DFT results

Calculations on Tl2MnV2Se6 (C2/m, monoclinic) with r2SCAN+rVV10 yield a formation energy of -0.75 eV/atom.
Calculations on BaNbAsO6 (P312, trigonal) with r2SCAN yield a formation energy of -2.46 eV/atom.
Calculations on LaZn2 (P6/mmm, hexagonal) with r2SCAN yield a formation energy of -0.37 eV/atom. As measured, LaZn2 (Imma) has a formation enthalpy of -101 kJ/mol (give or take 0.061, at 298 K, by solution calorimetry in tin).
With r2SCAN, we obtain for Co2Ni5Cu (Immm) a formation energy of 0.10 eV/atom.
Calculations on Mn2VSe6 (C2/m, monoclinic) with r2SCAN+rVV10 yield a formation energy of -0.72 eV/atom.
With r2SCAN+U, we obtain for NiCoPuO6 (P-31c, trigonal) a formation energy of -1.76 eV/atom.
With r2SCAN, we obtain for YMg14Zr (Pm, monoclinic) a formation energy of 0.01 eV/atom.
Calculations on FePt3 (P63/mmc, hexagonal) with r2SCAN yield a formation energy of -0.25 eV/atom. Experiment gives FePt3 (Pm-3m) a formation enthalpy of -82.78 kJ/mol (high-temperature direct synthesis calorimetry).
With r2SCAN, we obtain for ZrPd2Zn (Fm-3m, cubic) a formation energy of -0.67 eV/atom.
Calculations on K2PaI2Br4 (C2/m, monoclinic) with r2SCAN+rVV10 yield a formation energy of -1.71 eV/atom.
With r2SCAN, we obtain for Cm3Si2S8I (C2/c, monoclinic) a formation energy of -1.59 eV/atom.
Calculations on Rb2SrPbSb2 (Ibam) with r2SCAN+rVV10 yield a formation energy of -0.66 eV/atom.
With r2SCAN+rVV10, we obtain for GeSe (I4/m, tetragonal) a formation energy of -0.12 eV/atom. Experiment gives GeSe (Pnma) a formation enthalpy of -50.3 kJ/mol (298.15 K, fluorine combustion calorimetry).
Calculations on BaAg2Sn2 (I4/mmm, tetragonal) with r2SCAN yield a formation energy of -0.34 eV/atom.
With r2SCAN+rVV10, we obtain for TlSrTeI (R3m, rhombohedral) a formation energy of -1.35 eV/atom.
Calculations on Sr2Ag15Zn2 (R-3m) with r2SCAN yield a formation energy of -0.09 eV/atom.